First-principles data

## LaNiRuGe2 (F222)
BEEF-vdW results
density of states within about 0.4 eV of the Fermi energy: 0.700 states/eV per atom

## LaInOSe2 (101) surface (P4/nmm, No. 129), 7.8 Å film
HSEsol results
valence band maximum below the vacuum level: 4.75 eV

## MgZnGa4Se6Te2 (C2, No. 5)
HSE12 results
remark: doubtful: it includes the strain energy of another functional's geometry
mixing enthalpy with respect to C2 MgGa2Se3Te and C2 ZnGa2Se3Te: 15.59 meV atom⁻¹

## SrSeO4 (strontium selenate) (Cmcm, No. 63)
PBEsol results
computed minimum direct energy gap: 4.184 eV

## TiVW4N6 (Pm, No. 6), substitutional carbon impurity at the nitrogen site (C_N) (site 4 of 6), 1 in 12
r²SCAN+rVV10 results
density of states within about 0.4 eV of the Fermi energy: 0.382 states/eV per atom

## Se (Cmcm)
PBEsol results
cell volume per atom: 21.9 A^3/atom
experimental value: Se (P21/c): volume = 30.13 Å³/atom (diffraction)

## Ba3Sn2O7 (I4/mmm, No. 139), substitutional iron impurity at the tin site (FeSn), 1 in 4
PBEsol+DMFT results
highest long-lived on-site d-electron moment in the paramagnetic (PM) phase: 3.905 μ_B
largest instantaneous d-shell moment m_inst: 4.019 μ_B

## CuSnSb (F-43m, No. 216)
r2SCAN results
lattice constant a: 6.515 Å

## GaAlB2P4 (Pm, No. 6)
HSE06 results
computed max. energy gap near EF: 1.225 eV
computed E_LUMO − E_HOMO: 1.225 eV

## Pb5SSe2Te2 (Immm)
PBEsol results
incompressibility: 50 GPa

## α-quartz germania (P3121, No. 152), substitutional nickel impurity at the germanium site (NiGe), 1 in 9
HSE06 results
computed E_LUMO − E_HOMO: 1.567 eV
total spin magnetic moment of the cell: 4 μ_B
highest spin magnetic moment among all atomic sites: 2.197 μ_B

## FrRb2TaTe4 (I-42m), (100) surface, 8.7 Å film
HSE06 results
average nearest-neighbor distance ⟨dNN⟩: 3.029 Å
slab thickness between the outermost nuclei: 7.983 Å
shortest interatomic distance: 2.587 Å

## Ir6Fe3Ni5 (Amm2, No. 38)
PBEsol results
incompressibility: 265 GPa

## HfTi2NbN4 (Cmmm, No. 65), substitutional sulfur impurity at the nitrogen site (SN) (next to 2 Hf, 2 Nb and 2 Ti), 1 in 16
r2SCAN results
ΔE_sub: 2.66 eV

## Zr3RhN, (110) film, about 9 Å thick (on the ordered crystal's own axes), with Ti for the outermost Zr
HSE06 results
electron work function: 3.48 eV

## Ba2AuInO4 (P4/mmm, No. 123), substitutional thallium impurity at the indium site (TlIn), 1 in 4
r2SCAN results
computed max. energy gap near EF: 1.378 eV
computed E_LUMO − E_HOMO: 1.378 eV

## Rh8CoNi (P2/m, No. 10)
WC results
density of states within about 0.4 eV of the Fermi energy: 1.377 states/eV per atom
near-EF spin polarization: -7.64 %
highest spin magnetic moment among all atomic sites: 1.741 μ_B

## cuprite (copper(I) oxide)
HSE06 results
computed max. energy gap near EF: 2.072 eV
computed E_LUMO − E_HOMO: 2.072 eV
experimental value: band gap = 2.17 eV (0 K)

## Cu2AlBSe4 (I-4), (100) surface, 5.4 Å film
r2SCAN results
remark: doubtful: the cells may differ in a second way, such as a distortion that only some of them made, so their differences needn't come from the stated change
valence band maximum below the vacuum level: 5.85 eV

## Hf6InPb (P-6m2, No. 187)
TM results
remark: doubtful: the cell and its end members may not have kept one structure
mixing enthalpy with respect to P63/mmc Hf3In and P63/mmc Hf3Pb: -5.438 meV atom⁻¹

## HfZr9Ga6O2 (Amm2, No. 38), close pair
HSE06 results
density of states within about 0.4 eV of the Fermi energy: 0.418 states/eV per atom

## ScPd4ZnInGa (Immm)
MACE-MPA-0 (machine-learned potential) results
remark: doubtful: it relaxed to a cell whose proportions differ from the given one's by over 8%
formation energy per atom: -0.66 eV/atom

## ordered Ge0.75Si0.25 (R3m, No. 160), substitutional aluminum impurity at the germanium site (AlGe) (site 1 of 6), 1 in 24
SevenNet-0 (machine-learned potential) results
ΔE_sub: 0.05 eV

## MnAlSi (I4mm)
optPBE-vdW results
lowest Γ-point phonon frequency excluding acoustic modes (imaginary reported as negative): 284.2 cm⁻¹